Computed values

formula	space group	case	functional	volume [Å³ per atom]	experimental value
AgInSTe	Cc	-	sX-LDA	28.3	-
Nb3AlC	Pm-3m	-	LAK	16.5	-
Li2AlBS4	I-4	-	WC	17.4	-
InGa₅P₅Sb	P3m1	-1.2% biaxial strain in the (0001) plane	sX-LDA	21.7	-
MnSn₄	Fmmm	-	HSE	26.2	-
ordered Mg₀.₈Hg₀.₂S₀.₂Te₀.₈	R3m	-	GGA-PBEsol	31.3	-
Zr₂VN₃	Immm	-	r²SCAN	11.3	-
HgSe	P4₂/mnm	-	LDA	29.7	HgSe (F-43m): volume = 28.07 Å³/atom (diffraction)
ordered CuGa₀.₅Al₀.₅Se₂	I4̄	-	PET-OMAD-S (machine-learned potential)	21.4	-
Pb₃S₂Se	C2/c	-	PET-OMat-S (machine-learned potential)	28.1	-
HfTiTaSn	P4mm	-	PET-OMat-S (machine-learned potential)	19.7	-
BCl₃	P6₃/m	at 4 GPa	HSE06+D3	20.8	BCl3 (P63/m) at ambient pressure: volume = 26.21 Å³/atom (diffraction)
antiperovskite Sc₃InN	Pm3̄m	-3% uniaxial strain along [111]	GGA-PBEsol	16.9	unstrained Sc3InN (Pm-3m): volume = 17.60 Å³/atom (diffraction)
HfSb2	P4/nmm	-	SevenNet-l3i5 (machine-learned potential)	24.5	HfSb2 (Pnnm): volume = 24.00 Å³/atom (diffraction)
BaIn2	Imma	+1.5% biaxial strain in the (001) plane	r²SCAN+SOC	33.1	-
Al5N2P2As	R3m	-	r²SCAN+SOC	16.6	-